Al2Hf5N3(01-15) surface in #166 | DFT-r2SCAN | surface energy: 1.83 J/m²
Ba3MgSi2O8 in P-3m1 | PBE0 | volume: 14.2 Å³ per atom
γ-cesium tin bromide | HSE06 with spin-orbit coupling | excess of the least direct gap over the band gap by HSE06 with spin-orbit coupling: 0.00 eV | narrowing of HSE06's band gap by spin-orbit coupling: 0.32 eV
Ni2TlP2 in I4/mmm | DFT-r2SCAN | volume: 18.3 Å³ per atom
AsB2Mn5 in #140 | DFT-r2SCAN | formation energy: -0.29 eV per atom
HfSiTe (hafnium silicon telluride) in #129 | DFT-r2SCAN | volume: 23.0 Å³ per atom; vs expt.: volume = 21.84 Å³/atom (diffraction)
GeO4Ra2 in #55 | DFT-r2SCAN | bulk modulus: 66 GPa
CuGa4Rh2 in #160, no spin | DFT-r2SCAN | formation energy: -0.47 eV per atom
HfO8Sn3 in #65 | DFT-r2SCAN | density: 7.50 g/cm³ | energy above competing phases: 27 meV/atom | cohesive energy: 5.56 eV/atom
stannite CdCu2SiTe4 in #121 | DFT-r2SCAN | formation energy: -0.23 eV per atom
Ru3OsGeSi3 in P21, (201) surface | DFT-r2SCAN | surface energy: 2.20 J/m²
GaMgPd2 in #123 | DFT-r2SCAN | magnetic moment: 0.00 μB per atom
ordered CuGa0.5Al0.5Te2 in #31 | DFT-r2SCAN | calculated band gap: 0.70 eV; vs expt.: CuGa0.5Al0.5Te2 (alloy, I-42d): band gap = 1.45 eV (nanostructure)
LiNiSn(0001) surface in #194, no spin | DFT-r2SCAN | work function: 3.42 eV
Co2Ge3O12Sb in #35 | r2SCAN+U | volume: 9.5 Å³ per atom
AsO8Sr3V(10-11) surface in #146 | DFT-r2SCAN (remark: a learned potential puts a cut that couldn't be used 0.07 J/m² lower) | semilocal electron affinity: 0.91 eV | semilocal ionisation energy: 5.26 eV